First-principles data

## PtAlSi in F4̄3m
HSE06 results
calculated band gap: 0.00 eV

## Hg₃ZnTe₄ in Pm
HSE06 results
calculated band gap: 0.39 eV

## Sr₄GeS₅ in I4/mmm
PBEsol results
calculated band gap: 1.21 eV

## Hg2SnSiSb4 in I-4
HSE06 results
calculated band gap: 0.00 eV

## Ti3Se5S in P31m
PBEsol+DMFT results
calculated band gap: 0.00 eV

## Li5NCl2 in Immm, on the lattice of Li5NBr2
HSE06 results
calculated band gap: 3.19 eV

## NbRhAg₂ in P4/mmm, on the lattice of NbRhCo2
r2SCAN results
calculated band gap: 0.00 eV

## RbAgZnS2 in C2/c, on the lattice of RbNaZnS2
PBEsol+D3(BJ) results
calculated band gap: 1.07 eV
lab value: unstrained RbAgZnS2 (alloy, I4/mmm): band gap 2.05 eV (UV-vis diffuse reflectance)

## Pd₆InSn in Fm3̄m
r2SCAN results
calculated band gap: 0.00 eV

## LaCO₃F in P6̄2m, +3.6% shear strain between [0001] and [11-20]
HISS+SOC results
calculated band gap: 7.84 eV

## Cd8S3Se5 in R3m
HSEsol results
calculated band gap: 1.48 eV

## BaMg2As2 in I4/mmm
r2SCAN results
calculated band gap: 0.95 eV

## TlSnBr₃ in R3c
vdW-DF-cx results
remark: doubtful: it relaxed to a cell whose proportions differ from the given one's by over 8%
calculated band gap: 2.15 eV

## Si₂SSe₃ in C2, on the lattice of Ge2SSe3
PBEsol0 results
calculated band gap: 4.04 eV

## CaTlSCl in R3m
HSE06 results
calculated band gap: 3.29 eV

## PdAl₂ in P6̄2m
HSE03 results
calculated band gap: 0.00 eV

## TaNbSi₂C₄ in P3m1
HISS+SOC results
calculated band gap: 0.00 eV

## KRb₃Ag₂Sb₂ in Pm
HSE06 results
calculated band gap: 1.72 eV

## BaZnOS in P63mc
HISS+SOC results
calculated band gap: 4.13 eV
lab value: BaZnOS (Cmcm): band gap 3.9 eV (powder, diffuse reflectance)

## H₂HgF₄ in C2/m
PBE0 results
calculated band gap: 5.22 eV

## CdIn₂SiO₆ in R3̄
sX-LDA results
calculated band gap: 2.66 eV

## AlHCl in I4/mmm, on the lattice of InHCl
HSE06 results
calculated band gap: 3.21 eV

## YSn₂N₃ in P3̄m1
HISS results
calculated band gap: 0.00 eV

## HfNbV₄ in F4̄3m
HISS+SOC results
calculated band gap: 0.00 eV

## rock-salt sodium bromide
LDA results
calculated band gap: 4.06 eV
lab value: band gap 7.7 eV (single crystal)

## ZnBAlS₄ in I4̄
HSE06 results
calculated band gap: 4.08 eV

## ScCu₂Al₃ in P6/mmm
HSE06 results
calculated band gap: 0.00 eV

## TaRhRuCu in F4̄3m
r²SCAN+rVV10 results
calculated band gap: 0.00 eV

## FePdNi in I4mm
HSE06 results
calculated band gap: 0.00 eV

## Hf₂OS in P6₃/mmc
HISS results
calculated band gap: 0.00 eV

## MgGaAlSeS₂Te in P1
HISS results
calculated band gap: 3.42 eV

## Ba₂CdC₃N₆ in C2/m
TPSS results
calculated band gap: 3.03 eV